We ran HSE on YTaO<sub>4</sub> (P-4m2) and found that its theoretical E<sub>gap</sub> is 3.94 eV. Experimentally, YTaO4 (phase not stated) has an optical gap of 5.2 eV (luminescence excitation spectrum).

When Al6As5Sb (Cm) is calculated with PET-OMat-S (machine-learned potential), the Debye temperature derived from elastic moduli is 362.5 K.

When an ultrathin sheet of In<sub>2</sub>SbBr (in the unit cell of In<sub>2</sub>SbCl) is calculated with GGA-PBEsol, the average nearest-neighbor distance is 2.909 angstrom, the distance between the outermost atomic planes is 3.937 angstrom and the mean Br-site bond distance (CN = 4) is 2.968 angstrom.

We ran GGA-PBEsol on BaSrZr<sub>2</sub>O<sub>6</sub> (Imm2) (under biaxial strain of -3% in the (010) plane, other dimensions fixed) and found that its average nearest-neighbor distance is 2.139 angstrom, its shortest Ba nearest-neighbour distance is 2.570 angstrom and its distance from barium to the furthest atom in its first coordination sphere is 3.128 angstrom.

We ran SevenNet-0 (machine-learned potential) on BaCaTi<sub>2</sub>O<sub>6</sub> (Fm-3m) ((111) biaxial strain, ε = -1.5%) and found that its strain-induced change in total energy is 6.001 meV atom⁻¹ and its mean in-plane stress σ<sub>∥</sub> (positive = tensile) is -5.229 GPa.

When Sr2GeTe3 (P-3m1) is calculated with SevenNet-0 (machine-learned potential), the ΔE<sub>f</sub> is -1.15 eV atom⁻¹.

When Ag<sub>3</sub>Cd (P6<sub>3</sub>/mmc) (uniaxial [11-20] strain of +1%) is calculated with PET-OMat-S (machine-learned potential), the volume per atom is 18.6 Å³/atom.

When Fe<sub>2</sub>CoNi<sub>2</sub> (I4mm) is calculated with GGA-PBE, the magnetization M is 1.06 μB per atom.

We ran GGA-PBEsol on Ca<sub>2</sub>ScNbO<sub>6</sub> (Pmm2) and found that its ΔE<sub>f</sub> is -3.12 eV atom⁻¹.

We ran r²SCAN on InAl<sub>2</sub>N<sub>3</sub> (P3m1) and found that its volume per atom is 12.1 Å³/atom.

We ran GGA-PBEsol on ordered Sn<sub>0.3125</sub>Ge<sub>0.4375</sub>Si<sub>0.25</sub> (P3m1) (+4.5% shear, axes [1-100] and [11-20]) and found that its average nearest-neighbor distance is 2.492 angstrom, its shortest Si nearest-neighbour distance is 2.406 angstrom and its distance from silicon to the furthest atom in its first coordination sphere is 2.612 angstrom.

When BaRuO<sub>3</sub> (Cmmm) (in the unit cell of SrRuO<sub>3</sub>) is calculated with HSEsol, the magnetization M is 0.40 μB per atom. When unstrained BaRuO3 (3C cubic perovskite, Pm-3m) is measured, the saturation moment per atom is 0.16 μB.

When SnGeSiN<sub>4</sub> (Pm) (uniaxial [100] strain of -1%) is calculated with PET-OMat-S+D3(BJ) (machine-learned potential), the strain-induced change in total energy is 0.420 meV atom⁻¹ and the uniaxial stress σ (positive in tension) is -1.080 GPa.

We ran GGA-PBE on Cu<sub>2</sub>AlGaSe<sub>4</sub> (P-3m1) and found that its bulk modulus B is 55 GPa.

When TiFeCoPt (P4mm) is calculated with SevenNet-0 (machine-learned potential), the ΔE<sub>f</sub> is -0.45 eV atom⁻¹.

When ordered Ge<sub>0.75</sub>Sn<sub>0.25</sub>O<sub>2</sub> (C2/m) is calculated with LDA+U, the harmonic mean of the directional hole effective masses is 1.315 m₀.

When ordered Al<sub>0.5</sub>Ga<sub>0.5</sub>F<sub>3</sub> (R-3) ((0001) biaxial strain, ε = +1.5%) is calculated with MACE-MPA-0 (machine-learned potential), the volume per atom is 12.3 Å³/atom.

We ran PET-MAD-S 1.6 (machine-learned potential) on Ga<sub>4</sub>ScAlN<sub>6</sub> (Cm) (uniaxial [001] strain of -2.4%) and found that its volume per atom is 11.6 Å³/atom.

We ran GGA-PBEsol on rock-salt NbC (Fm-3m) ((111) biaxial strain, ε = -1.5%) (remark: without LO-TO splitting) and found that its highest-frequency Γ mode without LO–TO splitting is 563 1/cm. In experiments on unstrained NbC (Fm-3m), the zone-centre TO phonon is 17 THz (zone-centre optical mode, TO and LO not distinguished).

We ran GGA-PBE on shandite Ni<sub>3</sub>Pb<sub>2</sub>S<sub>2</sub> ((0001) biaxial strain, ε = +3%) and found that its mean in-plane stress σ<sub>∥</sub> (positive = tensile) is 2.418 GPa.

When Hf<sub>5</sub>WN<sub>6</sub> (P4/mmm) is calculated with MACE-MPA-0 (machine-learned potential), the elastic stiffness coefficient c<sub>44</sub> is 75.64 GPa, the Voigt-Reuss-Hill Poisson ratio ν<sub>VRH</sub> is 0.331, the polycrystalline P-wave velocity is 5.691 km s⁻¹, the shear sound speed (polycrystalline) is 2.858 km s⁻¹ and the Debye temperature derived from elastic moduli is 423.5 K.

We ran MACE-MPA-0 (machine-learned potential) on ZB GaAs (ε = +2% along [111], all other strain components zero) and found that its strain-induced change in total energy is 3.557 meV atom⁻¹ and its uniaxial stress σ (positive in tension) is 2.357 GPa.

We ran PBE+D3(BJ) on WMoTa<sub>2</sub>S<sub>8</sub> (P3m1) and found that its volume per atom is 18.1 Å³/atom.

We ran GGA-PBE on La<sub>3</sub>InB (Pm-3m) (in the unit cell of La<sub>3</sub>InC) and found that its average nearest-neighbor distance is 2.839 angstrom and its mean B-site bond distance (CN = 6) is 2.622 angstrom.